Calculated properties

orthorhombic Mo$_2$Ru$_3$Al$_2$Rh (Amm2, no. 38) | LDA | theoretical bandgap energy: 0.00 eV
Ba4Hg2BiAsSb2 (Pm) | HSE06 | theoretical bandgap energy: 0.37 eV
tetragonal ZrTiPt$_2$Si$_2$ (P$\bar{4}$m2, no. 115) | B1WC | theoretical bandgap energy: 1.90 eV
ScGa2Al2N5 (R3m) | GW (G0W0@HSE06) | theoretical bandgap energy: 4.14 eV
tetragonal BaPt$_2$Cu$_2$ (I4/mmm, no. 139) | HSE06 | theoretical bandgap energy: 0.00 eV
monoclinic CdHgS$_2$ (C2, no. 5), (010)-plane biaxial strain: -1.2% | HSE06 | theoretical bandgap energy: 1.66 eV
monoclinic ScHOSe (P2$_1$/m, no. 11) | HISS | theoretical bandgap energy: 2.72 eV
IBr (Cmcm) | HSE06+D3(BJ) | theoretical bandgap energy: 2.39 eV
monoclinic Ba$_2$BiSbO$_6$, ε = +3% along [100], all other strain components zero | r²SCAN+D3(BJ)-ATM+SOC | theoretical bandgap energy: 1.90 eV
cubic Au$_3$Ga (Pm$\bar{3}$m, no. 221) | HSE03 | theoretical bandgap energy: 0.00 eV
tetragonal TaNO (I4$_1$md, no. 109) | r2SCAN | theoretical bandgap energy: 1.93 eV; vs observed: TaNO (P21/c): band gap = 2.4 eV (powder, diffuse reflectance)
rhombohedral MgNbI$_4$ (R$\bar{3}$m, no. 166) | r²SCAN+rVV10 (remark: doubtful: a missing or small moment may come from starting with too little spin, or none) | theoretical bandgap energy: 0.00 eV
monoclinic As$_4$Se$_5$ (P2$_1$/m, no. 11), external pressure of 1.5 GPa | HSE06+D3(BJ) | theoretical bandgap energy: 1.44 eV
orpiment (arsenic trisulfide) | HISS+SOC | theoretical bandgap energy: 3.12 eV; vs observed: band gap = 2.5 eV (monoclinic)
fluorite ceria, [001]–[110] shear strain: +3% | r2SCAN | theoretical bandgap energy: 2.19 eV; vs observed: unstrained CeO2 (Fm-3m): band gap = 3.2 eV (bulk)
1T-hafnium disulfide (P$\bar{3}$m1, no. 164) | PBE0 | theoretical bandgap energy: 2.73 eV; vs observed: band gap = 1.96 eV